AM05 gives Zr2AuNiCu2In2 (space group P-4m2) a calculated band gap of 0.0 eV. When unstrained CF4 (C2/c) is measured, the volume is 13.32 Å³/atom (diffraction). r²SCAN+rVV10 predicts that alpha-CF4 (space group C2/c) (+1.5% biaxial strain in the (001) plane) has an average volume per atom of 12 Å3/atom. r2SCAN meta-GGA predicts that monoclinic LiY2RuO6 (space group P21/c, #14) (lattice fixed to that of LiLa2RuO6) has a magnetic moment of 0.3 Bohr magnetons per atom. SCAN+rVV10 gives tetragonal Cu8Ge (space group I4/mmm, #139) an electronic DOS in a window of about ±0.2 eV centered on the Fermi energy of 0.275 states/eV per atom. r2SCAN meta-GGA gives orthorhombic HfZrV6Ge4 (space group Amm2, #38) a theoretical density of 7.800 g/cm3, an average nearest-neighbour interatomic distance of 2.590 Å, a lattice parameter a of 5.120 Å, a b-axis lattice constant of 5.120 Å, a c-axis length of 14.06 Å and a mean distance between the V site and its first-shell neighbors of 2.592 Å. WC gives delta′-dititanium nitride (uniaxially strained by +1.2% along [001]) a calculated band gap of 0.0 eV. In the lab, KMnCl3 (orthorhombic, Pnma) shows an ordered moment of 3.78 μB (for Mn, 1.4 K). rMGGAC gives cubic potassium manganese chloride (KMnCl3) (space group Pm-3m, #221) a largest local magnetic moment (spin contribution) of 4.528 μ_B. HISS+SOC predicts that rhombohedral GaAl3P3Bi (space group R3m, #160) has a calculated min. direct gap of 0.755 eV, a harmonic mean of the directional hole effective masses of 0.229 mₑ, a Hill-averaged shear modulus GH of 47.47 GPa, a polycrystalline Young's modulus (Hill) of 119.0 GPa, an elastic constant C11 of 150.7 GPa and an elastic constant C12 of 48.47 GPa. PET-OMat-S (machine-learned potential) predicts that trigonal Mn2FePt9 (space group P-3m1, #164) has an average volume per atom of 15 Å3/atom. DFT (PBEsol) predicts that monoclinic Co2Cu5Ni5 (space group C2/m, #12) (lattice fixed to that of Co2Pt5Ni5) has an electronic DOS in a window of about ±0.4 eV centered on the Fermi energy of 1.258 states/eV per atom, a spin polarization near the Fermi level of -57.51 % and a largest local magnetic moment (spin contribution) of 1.878 μ_B. DFT (PBEsol) predicts that orthorhombic strontium peroxide (SrO2) (space group Pnma, #62) (-0.8% equibiaxial strain in (001)) has a maximum first-shell bond length around oxygen of 1.486 Å and a lattice strain perpendicular to the (001) planes of 1.218 %. DFT (PBEsol) predicts that orthorhombic Fe2YO (space group Imma, #74) (uniaxially strained by -0.5% along [010]) has a lattice parameter a of 4.880 Å, a b-axis lattice constant of 6.951 Å, a c-axis length of 6.546 Å, a theoretical density of 6.478 g/cm3, an average nearest-neighbour interatomic distance of 1.996 Å and a shortest center-to-vertex distance in the O coordination polyhedron of 1.743 Å. HSE06 hybrid DFT gives monoclinic ReMoPAs3 (space group Cm, #8) an average volume per atom of 16 Å3/atom. DFT (PBEsol) gives trigonal CaPbTeO6 (space group P312, #149) (remark: doubtful) a harmonic mean of the directional hole effective masses of 3.920 mₑ. r2SCAN meta-GGA gives monoclinic Ni2ZrTi (space group C2/m, #12) (5 GPa) an electronic DOS in a window of about ±0.2 eV centered on the Fermi energy of 0.528 states/eV per atom. PET-OMat-S (machine-learned potential) predicts that HfZrB4 (space group P6/mmm) (-3% biaxial strain in the (10-10) plane) has an average volume per atom of 10 Å3/atom. r²SCAN+rVV10 predicts that rhombohedral C6H18Cr2N12 (space group R-3, #148) (uniaxially strained by +1.6% along [1-100]) has a c-axis length of 10.72 Å, a theoretical density of 1.575 g/cm3, an average nearest-neighbour interatomic distance of 1.122 Å, a shortest center-to-vertex distance in the C coordination polyhedron of 1.164 Å, a maximum first-shell bond length around carbon of 1.164 Å and a mean strain normal to the load axis of -0.551 %. MACE-MPA-0 (machine-learned potential) gives tetragonal Nb8Re (space group I4/mmm, #139) a Hill-averaged shear modulus GH of 29.14 GPa, a polycrystalline Young's modulus (Hill) of 83.38 GPa, an elastic constant C11 of 326.4 GPa, an elastic constant C12 of 139.2 GPa, an elastic constant C13 of 138.2 GPa and an elastic constant C33 of 321.5 GPa. r2SCAN meta-GGA gives PdInF6 (space group P-1) a maximum first-shell bond length around palladium of 2.138 Å. HSEsol gives orthorhombic Ba2Mg6Si2Ge (space group Ima2, #46) an electronic DOS in a window of about ±0.4 eV centered on the Fermi energy of 0.312 states/eV per atom. r²SCAN+D3(BJ) gives monoclinic C4H5N2O3P (space group P21/c, #14) (3 GPa) a maximum first-shell bond length around nitrogen of 1.341 Å and a volume change of -14.95 %. PET-MAD-S 1.6 (machine-learned potential) predicts that CuAgCdGeSe2Te2 (space group P1) (-2% uniaxial strain along [010]) has an average volume per atom of 27 Å3/atom. r2SCAN meta-GGA predicts that Ta9Ir (space group C2/m) (-1% uniaxial strain along [010]) has a lattice parameter a of 13.92 Å, a b-axis lattice constant of 4.604 Å, a c-axis length of 5.686 Å, a theoretical density of 17.26 g/cm3, an average nearest-neighbour interatomic distance of 2.811 Å and a shortest center-to-vertex distance in the Ta coordination polyhedron of 2.810 Å. rMGGAC gives orthorhombic NbRuIrCu (space group Pmmm, #47) (+1.2% equibiaxial strain in (001)) an electronic DOS in a window of about ±0.2 eV centered on the Fermi energy of 0.885 states/eV per atom and an average vF of 2.948 10⁵ m/s.